PdGa (space group P213)
functional: r2SCAN+rVV10
longitudinal sound velocity: 4.85 km s⁻¹
transverse sound velocity v$_{t}$: 2.43 km s⁻¹
Θ$_{D}$: 333 K

Ni3TeO6 (space group R3)
functional: r2SCAN+U
longitudinal sound velocity: 6.84 km s⁻¹
transverse sound velocity v$_{t}$: 3.69 km s⁻¹
Θ$_{D}$: 561 K

cubic La-V-Al compound LaV$_{2}$Al$_{20}$ (space group Fd$\bar{3}$m)
functional: rVV10
longitudinal sound velocity: 7.15 km s⁻¹
transverse sound velocity v$_{t}$: 4.28 km s⁻¹
Θ$_{D}$: 549 K
lab value: Debye temperature 430 K (CeCr2Al20-type cubic, powder, calorimetric, heat capacity)

CsCl-type HfRh
functional: r²SCAN
longitudinal sound velocity: 4.00 km s⁻¹
transverse sound velocity v$_{t}$: 1.22 km s⁻¹
Θ$_{D}$: 139 K
lab value: HfRh (phase not stated): Debye temperature 270 K (calorimetric, annealed 3 h at 1600 C)

rock-salt cadmium monoxide
functional: RPBE
longitudinal sound velocity: 4.67 km s⁻¹
transverse sound velocity v$_{t}$: 2.31 km s⁻¹
Θ$_{D}$: 320 K
lab value: Debye temperature 255 K (NaCl structure, diffraction, neutral-atom scattering factors, X-ray Debye-Waller factors)

cubic yttrium hexaboride (YB$_{6}$) (space group Pm$\bar{3}$m)
functional: revPBE
longitudinal sound velocity: 8.56 km s⁻¹
transverse sound velocity v$_{t}$: 4.53 km s⁻¹
Θ$_{D}$: 630 K
lab value: Debye temperature 706 K (CaB6-type cubic, single crystal, calorimetric, low-temperature specific heat)

fluorite calcium difluoride
functional: revPBE+D3
longitudinal sound velocity: 6.36 km s⁻¹
transverse sound velocity v$_{t}$: 3.48 km s⁻¹
Θ$_{D}$: 475 K
lab value: longitudinal speed of sound 6.679 km/s (295.5 K, Hill average of single-crystal constants), transverse speed of sound 3.62 km/s (fluorite), Debye temperature 470 K (calorimetric, Debye fit near T = 0.3 theta)

roquesite (copper indium disulfide)
functional: r²SCAN
longitudinal sound velocity: 4.77 km s⁻¹
transverse sound velocity v$_{t}$: 2.41 km s⁻¹
Θ$_{D}$: 287 K
lab value: Debye temperature 273 K (roquesite, extrapolated to 0 K)

hcp elemental cadmium (space group P6$_{3}$/mmc)
functional: LAK
longitudinal sound velocity: 2.50 km s⁻¹
transverse sound velocity v$_{t}$: 1.43 km s⁻¹
Θ$_{D}$: 144 K
lab value: longitudinal speed of sound 2.78 km/s (plate (bulk) velocity), transverse speed of sound 1.5 km/s (polycrystal, 293 K), Debye temperature 210 K (compiled low-temperature limit)

L12 AuCu$_{3}$ (space group Pm$\bar{3}$m)
functional: revPBE
longitudinal sound velocity: 4.00 km s⁻¹
transverse sound velocity v$_{t}$: 1.91 km s⁻¹
Θ$_{D}$: 263 K
lab value: Debye temperature 284 K

α-caesium chloride (space group Pm$\bar{3}$m)
functional: r²SCAN
longitudinal sound velocity: 2.89 km s⁻¹
transverse sound velocity v$_{t}$: 1.66 km s⁻¹
Θ$_{D}$: 167 K
lab value: longitudinal speed of sound 2.809 km/s (CsCl type, 298 K, Hill average from single-crystal constants, ultrasonic pulse), transverse speed of sound 1.585 km/s (CsCl structure, polycrystal, derived from elastic constants and density, VRH average), Debye temperature 159 K (CsCl structure, 298 K, from elastic constants)

B20 iron monogermanide
functional: RPBE
longitudinal sound velocity: 5.45 km s⁻¹
transverse sound velocity v$_{t}$: 3.05 km s⁻¹
Θ$_{D}$: 429 K
lab value: Debye temperature 390 K (cubic B20, single crystal, calorimetric, low-temperature specific heat)

wurtzite BeO (space group P63mc)
functional: GGA-PBEsol
longitudinal sound velocity: 11.8 km s⁻¹
transverse sound velocity v$_{t}$: 7.15 km s⁻¹
Θ$_{D}$: 1236 K
lab value: longitudinal speed of sound 11.54 km/s (ceramic, 5.6% voids), transverse speed of sound 7059 m/s (ceramic, 99.5% pure, density 2.86 g/cm3, goniometric acoustic velocity), Debye temperature 1173 K

rock-salt CaO (space group Fm-3m)
functional: revPBE
longitudinal sound velocity: 7.68 km s⁻¹
transverse sound velocity v$_{t}$: 4.65 km s⁻¹
Θ$_{D}$: 627 K
lab value: longitudinal speed of sound 8.118 km/s (rock salt, 298 K, Hill average of single-crystal constants, ultrasonic pulse), transverse speed of sound 4.88 km/s (rock salt, polycrystal), Debye temperature 654 K (lime, from elastic constants)

NiO (space group Fm-3m)
functional: GGA-PBEsol
longitudinal sound velocity: 6.77 km s⁻¹
transverse sound velocity v$_{t}$: 3.28 km s⁻¹
Θ$_{D}$: 524 K
lab value: longitudinal speed of sound 6.58 km/s (298 K), transverse speed of sound 3.65 km/s (298 K), Debye temperature 595 K (NaCl-type, T -> 0 K)

monoclinic NaV$_{2}$O$_{4}$ (sodium vanadium oxide) (space group C2/c)
functional: PBE+D3
longitudinal sound velocity: 6.05 km s⁻¹
transverse sound velocity v$_{t}$: 3.34 km s⁻¹
Θ$_{D}$: 444 K

tetragonal thallium gallium ditelluride (TlGaTe$_{2}$) (space group I4/mcm)
functional: GGA-PBEsol
longitudinal sound velocity: 2.61 km s⁻¹
transverse sound velocity v$_{t}$: 1.49 km s⁻¹
Θ$_{D}$: 158 K
lab value: Debye temperature 155 K (TlSe type)

orpiment (arsenious sulfide)
functional: LDA
longitudinal sound velocity: 3.69 km s⁻¹
transverse sound velocity v$_{t}$: 2.22 km s⁻¹
Θ$_{D}$: 251 K
lab value: As2S3 (amorphous): longitudinal speed of sound 2.6 km/s (298 K), transverse speed of sound 1.49 km/s (290 K), Debye temperature 171 K (from elastic constants, sound velocities)

orthorhombic iron disilicide (FeSi$_{2}$) (space group Cmce)
functional: OFR2
longitudinal sound velocity: 8.67 km s⁻¹
transverse sound velocity v$_{t}$: 5.25 km s⁻¹
Θ$_{D}$: 750 K
lab value: Debye temperature 618 K (β, powder, 300 to 850 K, from temperature dependence of Mössbauer absorption area, Mössbauer f-factor)

alpha-yttrium
functional: rVV10
longitudinal sound velocity: 4.20 km s⁻¹
transverse sound velocity v$_{t}$: 2.46 km s⁻¹
Θ$_{D}$: 254 K
lab value: longitudinal speed of sound 4280 m/s (α), transverse speed of sound 2.4 km/s, Debye temperature 256 K (hexagonal, low-temperature value)

C15 HfV$_{2}$
functional: r2SCAN+rVV10
longitudinal sound velocity: 4.18 km s⁻¹
transverse sound velocity v$_{t}$: 1.83 km s⁻¹
Θ$_{D}$: 241 K
lab value: Debye temperature 187 K (Laves phase, calorimetric)

cubic Li$_{2}$Pd$_{3}$B (lithium palladium boride) (space group P4$_{3}$32)
functional: GGA-PBEsol
longitudinal sound velocity: 4.89 km s⁻¹
transverse sound velocity v$_{t}$: 2.17 km s⁻¹
Θ$_{D}$: 308 K
lab value: Debye temperature 221 K (polycrystal, calorimetric, normal state in 7 T, relaxation calorimetry)

hexagonal LuCo$_{3}$B$_{2}$ (lutetium cobalt boride) (space group P6/mmm)
functional: BLYP
longitudinal sound velocity: 6.06 km s⁻¹
transverse sound velocity v$_{t}$: 3.45 km s⁻¹
Θ$_{D}$: 512 K
lab value: Debye temperature 476 K (calorimetric, specific heat)

A15 IrV$_{3}$ (space group Pm$\bar{3}$n)
functional: optB88-vdW
longitudinal sound velocity: 6.16 km s⁻¹
transverse sound velocity v$_{t}$: 3.35 km s⁻¹
Θ$_{D}$: 465 K
lab value: Debye temperature 445 K (calorimetric, specific heat)

YBCO (Ba2YCu3O7)
functional: r2SCAN+D4
longitudinal sound velocity: 5.82 km s⁻¹
transverse sound velocity v$_{t}$: 3.21 km s⁻¹
Θ$_{D}$: 447 K
lab value: longitudinal speed of sound 4.2 km/s (ceramic, 300 K), transverse speed of sound 2.6 km/s (ceramic, 300 K), Debye temperature 440 K (specific heat)

hexagonal Ce-Ni-Al compound CeNi$_{2}$Al$_{3}$ (space group P6/mmm)
functional: RPBE
longitudinal sound velocity: 5.92 km s⁻¹
transverse sound velocity v$_{t}$: 3.50 km s⁻¹
Θ$_{D}$: 451 K

fcc copper
functional: revPBE
longitudinal sound velocity: 4.74 km s⁻¹
transverse sound velocity v$_{t}$: 2.37 km s⁻¹
Θ$_{D}$: 337 K
lab value: longitudinal speed of sound 4.7 km/s (polycrystal, 293 K), transverse speed of sound 2.27 km/s (approximate), Debye temperature 320 K (fcc, 298 K, calorimetric)

Ba2Cu3O4Cl2 (space group I4/mmm)
functional: rev-vdW-DF2
longitudinal sound velocity: 4.22 km s⁻¹
transverse sound velocity v$_{t}$: 2.19 km s⁻¹
Θ$_{D}$: 254 K

trigonal EuZn$_{2}$P$_{2}$ (europium zinc phosphide) (space group P$\bar{3}$m1)
functional: r²SCAN
longitudinal sound velocity: 4.80 km s⁻¹
transverse sound velocity v$_{t}$: 2.84 km s⁻¹
Θ$_{D}$: 345 K

rock-salt europium sulphide
functional: r2SCAN+D3
longitudinal sound velocity: 4.30 km s⁻¹
transverse sound velocity v$_{t}$: 2.63 km s⁻¹
Θ$_{D}$: 291 K
lab value: Debye temperature 205 K (NaCl type, 298 K, diffraction, X-ray Debye-Waller factors)

face-centered cubic platinum
functional: LAK
longitudinal sound velocity: 3.89 km s⁻¹
transverse sound velocity v$_{t}$: 1.89 km s⁻¹
Θ$_{D}$: 250 K
lab value: longitudinal speed of sound 4152 m/s (polycrystal), transverse speed of sound 1730 m/s (293 K), Debye temperature 240 K (compiled low-temperature limit)

orthorhombic tetraindium triselenide (In$_{4}$Se$_{3}$) (space group Pnnm)
functional: rVV10
longitudinal sound velocity: 3.03 km s⁻¹
transverse sound velocity v$_{t}$: 1.66 km s⁻¹
Θ$_{D}$: 176 K
lab value: longitudinal speed of sound 3.15 km/s (polycrystal, ultrasonic measurement), transverse speed of sound 1.81 km/s (polycrystal, ultrasonic measurement), Debye temperature 198 K (from elastic constants, ultrasonic pulse-echo)